First-principles data

molybdenum pentoxide (C2/c)
functional: r2SCAN+rVV10
mass per unit volume: 5.65 g/cm3
cohesive energy (E_coh): 5.86 eV atom⁻¹
DOS at the Fermi level: 0.336 per eV per atom

Y2RuO6 (P2/c)
functional: r2SCAN+rVV10
mass per unit volume: 5.67 g/cm3
ΔE vs. competing phases: 29 meV atom⁻¹
cohesive energy (E_coh): 6.26 eV atom⁻¹

KV2NSe2 (P4/mmm), (001) surface
functional: r²SCAN
specific surface energy: 0.30 J m⁻²

gallium oxide (I23), no spin
functional: r²SCAN
V/N: 11.9 Å³ per atom
lab value: Ga2O3 (C2/m): volume = 10.44 Å³/atom (273 K, diffraction)

Ba4Hf3Ta8O23 (P-3m1)
functional: r²SCAN
ΔHf: -3.13 eV atom⁻¹

vanadium disulfide (I-4m2)
functional: r2SCAN+rVV10
mass per unit volume: 3.57 g/cm3
ΔE vs. competing phases: 59 meV atom⁻¹
cohesive energy (E_coh): 4.70 eV atom⁻¹
DOS at the Fermi level: 0.36 per eV per atom

Hg3Sb2Se3 (R3m)
functional: r2SCAN+D4
G: 16 GPa
Young's modulus: 43 GPa

Ti5Mn4 (I4/mmm)
functional: PBEsol
V/N: 13.2 Å³ per atom

Fe5AlB2 (I4/mcm)
functional: r²SCAN
net magnetic moment μ: 1.43 μ_B/atom

ZnInAlAs2Te (Cm)
functional: HSE06
theoretical bandgap energy: 1.69 eV

Tm3ScS6 (Ia-3)
functional: r²SCAN
V/N: 23.6 Å³ per atom

CsBeVS3 (P21/m)
functional: r²SCAN
net magnetic moment μ: 0.00 μ_B/atom

Ti2MnNiGeSi(112) surface (Pmn21)
functional: r2SCAN+rVV10
specific surface energy: 2.18 J m⁻²

FeTe2 (C2/m), (001) surface
functional: r2SCAN+rVV10
vacuum work function: 4.76 eV

r-boron monosulfide (R-3m)
functional: r2SCAN+rVV10
V/N: 13.7 Å³ per atom

TiTcO4(100) surface (I41md)
functional: r²SCAN
specific surface energy: 0.98 J m⁻²

Mg3InN3(10-17) surface (R3m)
functional: r²SCAN
remark: may be polar
specific surface energy: 1.61 J m⁻²

Cu5GaO4 (R-3m)
functional: r²SCAN
V/N: 11.7 Å³ per atom

MgScTi3V3N8 (Cm), double counting: fixed, bands: r2scan, kelvin: 600
functional: r2SCAN+DMFT at 600 K with a fixed double counting, paramagnetic
gap in the paramagnetic DMFT spectral function: 0.0 eV
maximum single-axis long-lived local moment of the paramagnetic phase from DMFT: 0.93 μ_B
maximum root-mean-square z component of the instantaneous local moment in DMFT: 1.95 μ_B

SrMg2O3 (Immm)
functional: HSE06
theoretical bandgap energy: 5.03 eV

Be26Si3P16 (C222)
functional: r²SCAN
net magnetic moment μ: 0.00 μ_B/atom

Mg3Ga2O4 (P-3m1)
functional: r²SCAN
V/N: 11.1 Å³ per atom

NiPd2F6 (Pnnm)
functional: r2SCAN+U
V/N: 13.1 Å³ per atom

SrTiC (P4/nmm)
functional: r²SCAN
ΔHf: -0.62 eV atom⁻¹